Simulation summary

[PET-OMat-S+D3(BJ) (machine-learned potential)] rhombohedral BiSbSeTe2 (space group R3m), 2D sheet, 1L: heat of formation = -0.1 eV atom⁻¹
[r2SCAN+SOC] rhombohedral AsNaTe2Zr2 (space group R-3m), (11-20) slab, 4.0 Å thick film: VBM depth below vacuum = 4.2 eV
[HSEsol] CsAsH (space group C2/m), (010) surface, 11.3 Å film: computed bandgap energy = 0.9 eV
[DFT-HSE06] orthorhombic niobium tungsten silicide (Nb2WSi6) (space group C222), Al on the Si site (next to 2 Nb, 9 Si and 3 W), 4.17% Al substitution: mean density of states in a window of roughly ±0.4 eV centred on E_F = 0.233 states/eV per atom
[rev-vdW-DF2] CaY2Ru (space group P4/mmm), (110) surface, 4.8 Å film: workfunction = 3.2 eV
[SevenNet-0 (machine-learned potential)] alpha″-Fe8N (remark: doubtful: it relaxed to a cell whose proportions differ from the given one's by over 8%): heat of formation = -0.1 eV atom⁻¹; vs observed: Fe8N (phase not stated): formation enthalpy -11.286 kJ/mol (298 K)
[PET-OMat-S (machine-learned potential)] orthorhombic intermetallic MnPt5Ni6 (space group Cmmm): atomic volume = 13 Å^3/atom
[r2SCAN+SOC] orthorhombic intermetallic YRhAuAg (space group Pmmm), Hg on the Au site, on 1 of 8 sublattice sites (remark: doubtful): mean density of states in a window of roughly ±0.4 eV centred on E_F = 0.284 states/eV per atom
[HSEsol] orthorhombic P (space group Amm2), neutral vacancy (site 1 of 4), cell size N_atoms = 24 (remark: doubtful: the moment doesn't fit the electron count, so bands are partly filled on this k-mesh): computed maximum bandgap in the neighbourhood of the Fermi energy = 1.578 eV, computed energy gap between occupied and unoccupied states = 0.000 eV, net magnetic moment of the simulation cell (spin only) = 0.749 μB, largest on-site spin moment = 0.069 μB; vs observed: undoped P (Cmce): band gap 0.32 eV (absorption edge from polarised infrared reflection)
[DFT (LDA)] tetragonal intermetallic CoGa4Al (space group I4/mcm), Zn on the Al site, on 1 of 4 sublattice sites: mean density of states in a window of roughly ±0.4 eV centred on E_F = 0.432 states/eV per atom
[DFT-r2SCAN] Rb4Cl3Br (space group I4/mmm), Ba substituting for Rb (next to 2 Br and 4 Cl), 1 in 16 (remark: doubtful): net magnetic moment of the simulation cell (spin only) = 0.250 μB, largest on-site spin moment = 0.054 μB
[DFT-r2SCAN] ilmenite-type O3SnZn, As on the Zn site, on 1 of 8 sublattice sites: substitution energy = 3.9 eV